Simulation summary

In experiments on Sc5Ga3 (P63/mcm), the formation enthalpy is -475.2 kJ/mol (powder, 298 K, direct synthesis calorimetry).
Q: What does revPBE give for Sc5Ga3 (space group P63/mcm)?
A: The enthalpy of formation is -0.51 eV/atom.

Q: What does HSEsol give for C15 NbCr2?
A: The magnetic moment per atom is 0.05 μB/atom.

Q: What does revPBE+D3 give for filled skutterudite PrFe4P12 (remark: 4f moments left out)?
A: The μ_spin(Fe) is 0.00 Bohr magnetons.

Task: estimate the vdW-DF2 result for rutile RuO2.
Answer: magnetic moment per atom 0.00 μB/atom

Q: What does revTPSS give for Tl2Hg3S4 (space group C2/c)?
A: The theoretical smallest direct gap is 1.73 eV.

Task: estimate the HSE06 result for Eu2O2(SO4) (space group C2/c).
Answer: theoretical smallest direct gap 3.00 eV

In experiments on TiAl3 (I4/mmm), the formation enthalpy is -34 kcal/mol.
Task: estimate the MS2 result for D022 TiAl3 (space group I4/mmm).
Answer: enthalpy of formation -0.40 eV/atom

Task: estimate the vdW-DF-cx result for Zr2InC MAX phase (space group P63/mmc).
Answer: atomic volume 18.0 Å3/atom

Q: What does revPBE give for MgFe2O4 (space group Imma) (remark: the same as without the splitting, since it is a metal in revPBE)?
A: The highest Γ-point phonon frequency including LO-TO splitting is 592 cm⁻¹.

Q: What does r2SCAN give for cubic Laves phase HfCo2?
A: The μ_spin(Hf) is 0.28 Bohr magnetons and the μ_spin(Co) is 1.34 Bohr magnetons.

As measured, V2CAs (P63/mmc) has a = 3.11, c = 11.3 Å (MAX phase).
Task: estimate the r2SCAN+rVV10 result for V2CAs (space group P63/mmc).
Answer: a-axis length 3.103 Å and c-axis length 11.221 Å

Q: What does r2SCAN, harmonic give for cassiterite (SnO2)?
A: The highest Γ-point phonon frequency including LO-TO splitting is 764 cm⁻¹.